TmTe (Fm-3m): theory against experiment

Volume: calculated: r2SCAN+rVV10 27.32 Å³/atom; DFT (r2SCAN) 27.75 Å³/atom | measured: 31.82 Å³/atom (diffraction); 27.67 Å³/atom (diffraction); 27.57 Å³/atom (diffraction); 31.95 Å³/atom (diffraction)
Bulk modulus: calculated: r2SCAN+rVV10 76 GPa; DFT (r2SCAN) 72 GPa | measured: 38 GPa (single crystal, 300 K, from (c11+2c12)/3); 46 GPa; 46.5 GPa (298 K)
TO phonon: calculated: PET-OMat, harmonic, on a structure that the potential relaxed and DFT didn't 145 cm⁻¹ | measured: 115 cm⁻¹ (IR reflectivity)